crystal	symmetry	system	theory	remark	result	measured
4H-GaSe	-	[11-20], [0001] shear strain component = +2.4%	rev-vdW-DF2	-	reciprocal of the direction-averaged inverse hole effective mass 0.192 m_e; total energy per atom referenced to zero strain 0.394 meV per atom; stress in shear 0.212 GPa	GaSe (P63mc): hole mass 1.17 m_e (film, 3 layers, in the basal plane, room-temperature ARPES)
Al<sub>4</sub>PAsBiSb	Pm	-	r²SCAN	-	enthalpy of formation -0.32 eV per atom	-
La5CoSn	P4/mmm	-	r²SCAN	-	average DOS within approximately ±0.2 eV of the Fermi level 1.161 states/eV per atom	-
ZrNiPdSi<sub>2</sub>	I-4m2	-	AM05	-	average DOS within approximately ±0.2 eV of the Fermi level 0.602 states/eV per atom	-
GeO<sub>2</sub>	Pa-3	-	r2SCAN+SOC	-	calculated minimum direct band gap 1.923 eV	GeO2 (rutile, P42/mnm): band gap 4.68 eV (10 K, optical absorption)
CdI2-type ZrTe<sub>2</sub>	-	uniaxial strain ε = +0.8% along [1-100]	MN15-L	-	calculated band gap E<sub>g</sub> 0.00 eV	-
Al6GaP4As3	R3m	-	GFN1-xTB (tight binding)	-	V/N 21.7 Å^3/atom	-
CaCoIn	Pnma	-	r²SCAN	doubtful: a missing or small moment may come from starting with too little spin, or none	incompressibility 67 GPa	-
C<sub>14</sub>H<sub>12</sub>N<sub>2</sub>O<sub>4</sub>	P-1	ε<sub>biax</sub> = +1.6% in the (001) plane, all other strains zero	HSE06+D3	doubtful	reciprocal of the direction-averaged inverse hole effective mass 6.207 m_e	-
Fe<sub>2</sub>Ni<sub>9</sub>Sn	P4/mmm	-	rVV10	-	total magnetic moment per atom 0.86 Bohr magnetons per atom	-
Si<sub>2</sub>H<sub>2</sub>Cl<sub>4</sub>	P2<sub>1</sub>/c	under 4 GPa	r2SCAN+D3(BJ)	-	calculated minimum direct band gap 4.827 eV	-
UCo<sub>2</sub>Ni<sub>2</sub>In	C222<sub>1</sub>	-	r²SCAN	-	average DOS within approximately ±0.4 eV of the Fermi level 0.988 states/eV per atom; total energy with respect to the Imm2-ordered phase -6.092 meV per atom	-
CuSn<sub>2</sub>Bi	P2<sub>1</sub>/m	using the AgSn<sub>2</sub>Bi cell parameters	r²SCAN	-	average DOS within approximately ±0.2 eV of the Fermi level 0.511 states/eV per atom	-
MgPd<sub>2</sub>Ag	F-43m	-	HSE	without LO-TO splitting	highest-frequency Γ mode without LO–TO splitting 230 cm^-1	-
PbGe<sub>2</sub>Si<sub>5</sub>	Pmm2	-	SCAN+rVV10	-	enthalpy of formation 0.16 eV per atom	-
NbCu<sub>2</sub>Al	P4/mmm	-	GGA-PBEsol	-	incompressibility 160 GPa	-
Al<sub>2</sub>SiO<sub>5</sub>	Pnnm	under 16 GPa	r2SCAN0	-	calculated band gap E<sub>g</sub> 8.29 eV	Al2SiO5 (andalusite, Pnnm) at ambient pressure: band gap 9.2 eV (300 K, normal-incidence specular reflectance)
ordered In<sub>0.2</sub>Al<sub>0.8</sub>As<sub>0.8</sub>Sb<sub>0.2</sub>	I-4m2	under biaxial strain of +0.8% in the (001) plane	TASK	-	calculated band gap E<sub>g</sub> 1.98 eV	-
HfVO<sub>4</sub>	I-4m2	using the HfSnO<sub>4</sub> cell parameters	r²SCAN	-	average DOS within approximately ±0.2 eV of the Fermi level 0.663 states/eV per atom; spin polarisation near the Fermi level 100 %; maximum atom-resolved spin moment 1.166 Bohr magnetons	-
C<sub>4</sub>H<sub>12</sub>I<sub>6</sub>O<sub>4</sub>Ta<sub>2</sub>	P-1	-	rVV10	-	V/N 17.1 Å^3/atom	-
RuGe	C2/m	uniaxial strain ε = +1% along [001]	GGA-PBEsol	-	first-shell Ru bond distance (max.) 3.097 Å	-
CuTaF<sub>6</sub>	P4<sub>2</sub>/mcm	-	r²SCAN	-	polycrystalline shear modulus in the Voigt-Reuss-Hill approximation 10.73 GPa; VRH Young's modulus 30.18 GPa; elastic stiffness c11 85.53 GPa; elastic stiffness c12 43.59 GPa; elastic stiffness c13 39.60 GPa	-
Ta<sub>5</sub>Sb	Cmmm	-	MS-B86bl	-	average DOS within approximately ±0.2 eV of the Fermi level 0.741 states/eV per atom; relative total energy (P2/m phase taken as zero) 4.19 meV per atom	-
CrRhPd6	P4/mmm	-	PBEsol+DMFT	-	calculated band gap E<sub>g</sub> 0.00 eV	-